SnNiLi in Pnma, orthorhombic, (101)-oriented surface by DFT-r2SCAN (remark: on (101), nearest to Li and Ni) -> dissociative adsorption barrier of gas-phase H2 (r2SCAN) 0.03 eV
C14 ZrAl2 in P63/mmc, (10-10) surface by DFT-r2SCAN -> work function 3.8 eV
Cr2Te3O9 in P63/m, hexagonal, (10-11)-oriented surface by DFT-r2SCAN -> VBM depth below vacuum 5.6 eV
Au5Ta6C4 in P63/mmc, hexagonal by DFT-r2SCAN -> mass density 16.11 g/cm^3, E_compound − E_competing phases 33 meV/atom, E_coh per atom 6.79 eV per atom, DOS at the Fermi level 0.30 per eV per atom
Al15WO24 in R32 by DFT-r2SCAN -> formation energy from the elements -3.2 eV per atom
NbTa in Cmmm, orthorhombic by DFT-r2SCAN -> area-weighted mean surface energy from the Wulff construction 2.60 J/m², Wulff area fraction of the main facet family 23 %, flatness of the Wulff construction 1.01, elongation ratio of the Wulff shape 1.03, equilibrium crystal shape (ECS) sphericity Ψ 0.97, energy of formation for a particle 5 nanometres in size 0.395 eV per atom
Bi2VO5 in I4mm by DFT-r2SCAN -> formation energy from the elements -1.8 eV per atom
La2Si2O7 in P21/c, monoclinic by DFT-HSE06 -> V/N 13 Å³ per atom [experiment: La2Si2O7 (P-1): volume 13.17 Å³/atom (diffraction)]
HfAg3NaTe4 in P-43m, cubic, (111)-oriented surface by DFT-r2SCAN -> surface energy 0.4 J/m²
Zn16Mg2P6Se9 in F222, orthorhombic by r²SCAN+rVV10 -> E_compound − E_competing phases 44 meV/atom
Ti7C6 in P-1 by DFT-r2SCAN -> V/N 11 Å³ per atom
Pd4S in P-421c, tetragonal by DFT-r2SCAN -> V/N 15 Å³ per atom
CrKP in P4/nmm, tetragonal, compare: mixture by RPBE against the same mixture relaxed again -> energy above the competing-phase mixture (RPBE) -32 meV/atom
Co2GeSi3 in R-3m by DFT-r2SCAN -> net magnetic moment μ 0.0 μB per atom
InAl15C4O16 in Pm by DFT-r2SCAN -> V/N 13 Å³ per atom
Ti3Ga2O8 in R-3m, rhombohedral, (10-14)-oriented surface by DFT-r2SCAN -> surface energy 0.2 J/m²